Within r2SCAN, B20 rhodium germanide(001) (12.1 Å film) is found to have a vacuum work function of 4.55 eV.
A (11-20) slab of BiMg (about 9 Å thick, with Cd for the outermost Mg) was studied in PBE, where its vacuum work function equals 3.81 eV.
A 2D sheet of 3R-tantalum disulfide (R3m, no. 160) (2 layers) was studied in LDA, where its vacuum work function equals 6.19 eV. Experimentally, TaS2 (P63/mmc) has a work function of 5.6 eV.
Within LDA, a 2D sheet of silicon (Si) (remark: doubtful) is found to have a vacuum work function of 4.76 eV.